At the LDA+U level, ZnCu2O3 [Pmmn] shows a density of states within about 0.4 eV of the Fermi level of 0.308 states/eV per atom.

At the PBEsol level, the (11-20) face of trigonal Si3Ge2Sn [P3m1] (8.0 Å layer with hydrogen surface passivation) shows an ionization energy of 4.56 eV.

At the r²SCAN level, the (001) face of tetragonal MgMnGe [P4/nmm] (t_film = 19.3 Å) (remark: doubtful: it includes the strain energy of another functional's geometry) shows a surface energy of 0.87 J/m2.

At the PBE level, orthorhombic Sr2Cu3NiAs4 [C222] shows a density of states within about 0.4 eV of the Fermi level of 0.422 states/eV per atom and an energy of mixing from SrNi2As2 and SrCu2As2 in the I4/mmm structure of 6.076 meV/atom.

At the PBEsol level, tetragonal Ti2HfCN2 [I4/mmm] shows a computed band gap of 0.00 eV.

According to PW91, SrMgScCd [P4mm] has a density of states within about 0.2 eV of the Fermi level of 0.944 states/eV per atom and a mean Fermi velocity of 2.946 10⁵ m/s.

According to PBEsol, monoclinic Li4H8O4Br3Cl [Pm] has a volume of 11.9 Å³/atom.

According to RPBE+D3, a freestanding sheet of monoclinic Bi2Sb2Se3Te3 [Cm] (2 monolayers) (remark: doubtful) has an ionization energy of 5.27 eV.

At the r²SCAN+D3(BJ) level, wurtzite AlAs (remark: doubtful: it includes the strain energy of another functional's geometry) shows a formation energy of -0.60 eV/atom. Experimentally, AlAs (F-43m) has a formation enthalpy of -116.3 kJ/mol (298.15 K).

At the PBE level, a freestanding sheet of BiSbTe3 shows a lattice constant a of 4.370 Å and a height between the outermost atoms of 7.497 Å.

According to SevenNet-0 (machine-learned potential), monoclinic Sc2InAl3Mg3O12 [Cm] has a formation energy of -2.89 eV/atom.

At the PET-OMat-S (machine-learned potential) level, Li2AgP [P63/mmc] shows a bulk modulus of 55 GPa.

According to PBE, the (11-20) surface of BAlP2 [R3m] (7.0 Å film) has an ionization energy of 5.40 eV.

According to MACE-MPA-0 (machine-learned potential), the (100) face of tetragonal KIn4 [I4/mmm] (t_film = 7.4 Å) has a surface energy of 0.38 J/m2.

At the rev-vdW-DF2 level, a freestanding sheet of 1T-HfS2 (1L) shows an ionization energy of 6.57 eV.

According to PBE, a neutral Nb(Zr) center (site 2 of 2) in rhombohedral Zr3NbC4 [R-3m] (cell size N_atoms = 32) has a mean outward shift of the defect site's first shell of neighbours of -0.050 Å and a largest shift of a host atom of 0.051 Å.

At the optB88-vdW level, a freestanding sheet of monoclinic Nb2O5 [P21/m] (2 monolayers) shows an ionization energy of 9.57 eV. Experiment gives Nb2O5 (phase not stated) an ionisation energy of 7.79 eV.

According to r²SCAN+SOC, monoclinic BaSr2Ca15 [C2/m] has a computed band gap of 0.00 eV.

At the HSE06@PBE level, Ca substituting for Sr (6-fold site) in Sr2PH [P3m1] (1 in 18) shows a computed widest gap near the Fermi level of 2.348 eV and a computed gap between filled and empty levels of 2.348 eV.

At the PBEsol level, the (110) surface of RuIrZnSn [P4mm] (4.4 Å film) shows a surface energy of 1.56 J/m2.

According to PBEsol, an As(Se) center in a sheet of In2SeS (substituted fraction x = 1/8) has an ionization energy of 5.82 eV.

According to SevenNet-l3i5 (machine-learned potential), orthorhombic TiNbGe4 [F222] has a volume of 16.3 Å³/atom.

At the PBEsol level, a Mg(In) center in tetragonal CaIn2Si2 [P4mm] (x_Mg = 25%) (remark: doubtful) shows a density of states within about 0.4 eV of the Fermi level of 0.283 states/eV per atom.

At the PBE level, A15 V3Sn [Pm-3n] shows a lattice constant a of 4.963 Å. In experiments on it, a = 4.94 Å (powder).

At the PBE level, the (11-20) surface of MoRu [P-6m2] (8.3 Å film) shows a surface energy of 2.61 J/m2.

According to HSE03, a freestanding sheet of monoclinic W3MoS6Se2 [Cm] (1L) has a computed band gap of 2.14 eV.

At the PBEsol level, Cu3Zr2Zn [P-3m1] shows a volume of 15.4 Å³/atom.

According to r²SCAN+rVV10, L12 AlFe3 has a net magnetic moment of 1.78 μB/atom. When AlFe3 (Fm-3m) is measured, the saturation moment per atom is 1.3 μB.

According to PBE+D3(BJ), Sb substituting for Nb in NbWS4 [R3m] (1 in 4) has a substitution energy of 4.79 eV.

According to LDA, a freestanding sheet of trigonal TlGaSSe [P3m1] (3 monolayers) has a cleavage energy of 0.21 J/m2.

At the revTPSS level, an Al(Si) center in rhombohedral ZrSiC2 [R3m] (substituted fraction x = 1/7) (remark: doubtful: it includes the strain energy of another functional's geometry) shows a substitution energy of 0.72 eV.

According to PBEsol0, P substituting for Se in Al2SeS [P-6m2] (under -2.25% of biaxial strain in the (0001) plane, 1 in 8) has a computed gap between filled and empty levels of 0.000 eV.